First-principles data

Task: estimate the DFT (r2SCAN) result for Sr3TeO6 in R-3, rhombohedral.
Answer: volume 15.0 Å³ per atom
As measured, Sr3TeO6 (P-1) has a volume of 14.36 Å³/atom (296 K, diffraction).

Task: estimate the revTPSS result for CrAl7 in Fm-3m, cubic.
Answer: volume 15.4 Å³ per atom

Task: estimate the DFT (r2SCAN) result for BaPd2S4 in P21/m, monoclinic.
Answer: volume 23.4 Å³ per atom

Task: estimate the hybrid DFT (HSE06) result for CoFe8Ga7Te8O48 in P312.
Answer: volume 10.5 Å³ per atom